DFT results

## TlPS3 in No. 71
GGA-PBEsol results
isotropic shear modulus μ (Hill approximation): 10.61 GPa
VRH-averaged elastic modulus E: 26.63 GPa
Voigt-Reuss-Hill Poisson ratio ν_VRH: 0.255
aggregate compressional wave velocity V_P: 2.630 km s⁻¹
isotropic aggregate V_S: 1.507 km s⁻¹

## KTlPbI4 in No. 8
PET-OMat-S (machine-learned potential) results
isotropic shear modulus μ (Hill approximation): 5.61 GPa
VRH-averaged elastic modulus E: 14.11 GPa
highest Γ-point phonon frequency of the simulation cell: 101.1 cm⁻¹
ΔE_mix vs. C2/m Tl2PbI4 and C2/m K2PbI4: -0.431 meV/atom
Voigt-Reuss-Hill Poisson ratio ν_VRH: 0.258
aggregate compressional wave velocity V_P: 1.865 km s⁻¹

## Pd9AlSn2 in No. 164
PET-OMAD-S (machine-learned potential) results
isotropic shear modulus μ (Hill approximation): 60.84 GPa
VRH-averaged elastic modulus E: 162.4 GPa
highest Γ-point phonon frequency of the simulation cell: 225.6 cm⁻¹
ΔE_mix vs. Pm-3m Pd3Sn and Pm-3m Pd3Al: -0.877 meV/atom
Voigt-Reuss-Hill Poisson ratio ν_VRH: 0.335
aggregate compressional wave velocity V_P: 4.689 km s⁻¹

## Cs3RbSr2Ca2As4 in No. 42
SevenNet-l3i5 (machine-learned potential) results
isotropic shear modulus μ (Hill approximation): 5.24 GPa
VRH-averaged elastic modulus E: 14.10 GPa
highest Γ-point phonon frequency of the simulation cell: 185.0 cm⁻¹
ΔE_mix vs. P-4m2 Rb2SrCaAs2 and P-4m2 Cs2SrCaAs2: 1.438 meV/atom
Voigt-Reuss-Hill Poisson ratio ν_VRH: 0.346
aggregate compressional wave velocity V_P: 2.496 km s⁻¹

## TaHfC2 in No. 160
SevenNet-0 (machine-learned potential) results
isotropic shear modulus μ (Hill approximation): 117.0 GPa
VRH-averaged elastic modulus E: 306.6 GPa
elastic stiffness coefficient c11: 430.4 GPa
elastic stiffness coefficient c12: 165.7 GPa
elastic stiffness coefficient c13: 184.5 GPa
elastic stiffness coefficient c33: 498.5 GPa
measured: TaHfC2 (alloy, Fm-3m): Young's modulus = 523.8 GPa

## Au4S4IBr3 in No. 1
rVV10 results
isotropic shear modulus μ (Hill approximation): 12.69 GPa
VRH-averaged elastic modulus E: 32.89 GPa
highest Γ-point phonon frequency of the simulation cell: 385.2 cm⁻¹
ΔE_mix vs. P-1 AuSBr and P-1 AuSI: 0.248 meV/atom
Voigt-Reuss-Hill Poisson ratio ν_VRH: 0.296
aggregate compressional wave velocity V_P: 2.561 km s⁻¹

## In3Ga2As4P in No. 160
GGA-PBEsol results
isotropic shear modulus μ (Hill approximation): 32.11 GPa
VRH-averaged elastic modulus E: 82.07 GPa
elastic stiffness coefficient c11: 108.6 GPa
elastic stiffness coefficient c12: 39.89 GPa
elastic stiffness coefficient c13: 34.01 GPa
elastic stiffness coefficient c33: 121.5 GPa

## CaSn2S3 in No. 139
PET-OMAD-S (machine-learned potential) results
isotropic shear modulus μ (Hill approximation): 25.17 GPa
VRH-averaged elastic modulus E: 66.02 GPa
elastic stiffness coefficient c11: 96.98 GPa
elastic stiffness coefficient c12: 61.45 GPa
elastic stiffness coefficient c13: 17.16 GPa
elastic stiffness coefficient c33: 140.0 GPa

## Ag2Rh5 in I4/mmm
PET-MAD-S 1.6 (machine-learned potential) results
isotropic shear modulus μ (Hill approximation): 87.73 GPa
VRH-averaged elastic modulus E: 225.8 GPa
elastic stiffness coefficient c11: 337.7 GPa
elastic stiffness coefficient c12: 79.64 GPa
elastic stiffness coefficient c13: 129.3 GPa
elastic stiffness coefficient c33: 241.7 GPa

## Mg2RhAl3 in R-3m
PET-MAD-S 1.6 (machine-learned potential) results
isotropic shear modulus μ (Hill approximation): 62.92 GPa
VRH-averaged elastic modulus E: 152.1 GPa
elastic stiffness coefficient c11: 160.0 GPa
elastic stiffness coefficient c12: 46.51 GPa
elastic stiffness coefficient c13: 40.88 GPa
elastic stiffness coefficient c33: 211.9 GPa

## lithium zinc arsenide in No. 194
PET-OMAD-S (machine-learned potential) results
isotropic shear modulus μ (Hill approximation): 44.35 GPa
VRH-averaged elastic modulus E: 104.5 GPa
elastic stiffness coefficient c11: 169.4 GPa
elastic stiffness coefficient c12: 80.96 GPa
elastic stiffness coefficient c13: -8.34 GPa
elastic stiffness coefficient c33: 85.65 GPa

## Hg3ZnS3Te in No. 6
GGA-PBEsol results
isotropic shear modulus μ (Hill approximation): 17.49 GPa
VRH-averaged elastic modulus E: 47.60 GPa
Voigt-Reuss-Hill Poisson ratio ν_VRH: 0.361
aggregate compressional wave velocity V_P: 3.350 km s⁻¹
isotropic aggregate V_S: 1.563 km s⁻¹
Debye temperature Θ_D from the average sound velocity: 177.3 K

## GaScAl3N5 in P1
PET-MAD-S 1.6 (machine-learned potential) results
isotropic shear modulus μ (Hill approximation): 99.33 GPa
VRH-averaged elastic modulus E: 252.9 GPa
highest Γ-point phonon frequency of the simulation cell: 718.1 cm⁻¹
ΔE_mix vs. I-4 GaAl4N5 and I-4 GaSc4N5: 33.33 meV/atom
Voigt-Reuss-Hill Poisson ratio ν_VRH: 0.273
aggregate compressional wave velocity V_P: 9.051 km s⁻¹

## AgHg2GaSe2S2 in No. 8
GGA-PBEsol results
isotropic shear modulus μ (Hill approximation): 13.72 GPa
VRH-averaged elastic modulus E: 37.43 GPa
Voigt-Reuss-Hill Poisson ratio ν_VRH: 0.364
aggregate compressional wave velocity V_P: 3.088 km s⁻¹
isotropic aggregate V_S: 1.427 km s⁻¹
Debye temperature Θ_D from the average sound velocity: 164.4 K

## BeHg2Te3 in No. 156
GGA-PBEsol results
isotropic shear modulus μ (Hill approximation): 16.95 GPa
VRH-averaged elastic modulus E: 45.21 GPa
elastic stiffness coefficient c11: 65.12 GPa
elastic stiffness coefficient c12: 31.38 GPa
elastic stiffness coefficient c13: 32.53 GPa
elastic stiffness coefficient c33: 89.57 GPa

## Hf2TiCN2 in No. 44
SevenNet-l3i5 (machine-learned potential) results
isotropic shear modulus μ (Hill approximation): 138.2 GPa
VRH-averaged elastic modulus E: 347.8 GPa
Voigt-Reuss-Hill Poisson ratio ν_VRH: 0.259
aggregate compressional wave velocity V_P: 6.256 km s⁻¹
isotropic aggregate V_S: 3.569 km s⁻¹
Debye temperature Θ_D from the average sound velocity: 525.4 K

## Ba2AgP in No. 160
PET-MAD-S 1.6+D3(BJ) (machine-learned potential) results
isotropic shear modulus μ (Hill approximation): 13.14 GPa
VRH-averaged elastic modulus E: 34.10 GPa
elastic stiffness coefficient c11: 44.23 GPa
elastic stiffness coefficient c12: 20.94 GPa
elastic stiffness coefficient c13: 19.61 GPa
elastic stiffness coefficient c33: 43.56 GPa

## In2Ga3Sb5 in No. 119
GGA-PBEsol results
isotropic shear modulus μ (Hill approximation): 25.18 GPa
VRH-averaged elastic modulus E: 64.17 GPa
elastic stiffness coefficient c11: 84.48 GPa
elastic stiffness coefficient c12: 21.57 GPa
elastic stiffness coefficient c13: 35.69 GPa
elastic stiffness coefficient c33: 71.52 GPa

## IrSbTe in Pca21
PET-MAD-S 1.6 (machine-learned potential) results
isotropic shear modulus μ (Hill approximation): 72.10 GPa
VRH-averaged elastic modulus E: 177.7 GPa
Voigt-Reuss-Hill Poisson ratio ν_VRH: 0.233
aggregate compressional wave velocity V_P: 4.367 km s⁻¹
isotropic aggregate V_S: 2.578 km s⁻¹
Debye temperature Θ_D from the average sound velocity: 301.1 K

## BaAgI5Br in No. 1
HSE results
isotropic shear modulus μ (Hill approximation): 2.91 GPa
VRH-averaged elastic modulus E: 7.62 GPa
Voigt-Reuss-Hill Poisson ratio ν_VRH: 0.308
aggregate compressional wave velocity V_P: 1.599 km s⁻¹
isotropic aggregate V_S: 0.842 km s⁻¹
Debye temperature Θ_D from the average sound velocity: 76.85 K

## Cd3SeSTe in C2221
revPBE0 results
isotropic shear modulus μ (Hill approximation): 16.29 GPa
VRH-averaged elastic modulus E: 43.72 GPa
highest Γ-point phonon frequency of the simulation cell: 257.2 cm⁻¹
ΔE_mix vs. I-4m2 Cd3Se2Te and I-4m2 Cd3S2Te: 0.769 meV/atom
Voigt-Reuss-Hill Poisson ratio ν_VRH: 0.342
aggregate compressional wave velocity V_P: 3.592 km s⁻¹

## HfRhCuSi2 in I-4m2
MACE-MPA-0 (machine-learned potential) results
isotropic shear modulus μ (Hill approximation): 65.71 GPa
VRH-averaged elastic modulus E: 174.6 GPa
elastic stiffness coefficient c11: 218.8 GPa
elastic stiffness coefficient c12: 129.8 GPa
elastic stiffness coefficient c13: 140.1 GPa
elastic stiffness coefficient c33: 287.8 GPa

## In3AlPSb3 in No. 160
GGA-PBEsol results
isotropic shear modulus μ (Hill approximation): 23.51 GPa
VRH-averaged elastic modulus E: 60.85 GPa
elastic stiffness coefficient c11: 84.14 GPa
elastic stiffness coefficient c12: 33.74 GPa
elastic stiffness coefficient c13: 28.30 GPa
elastic stiffness coefficient c33: 94.16 GPa

## Li4HgP2 in No. 166
PET-OMAD-S (machine-learned potential) results
isotropic shear modulus μ (Hill approximation): 20.48 GPa
VRH-averaged elastic modulus E: 51.30 GPa
elastic stiffness coefficient c11: 74.72 GPa
elastic stiffness coefficient c12: 11.42 GPa
elastic stiffness coefficient c13: 8.15 GPa
elastic stiffness coefficient c33: 109.1 GPa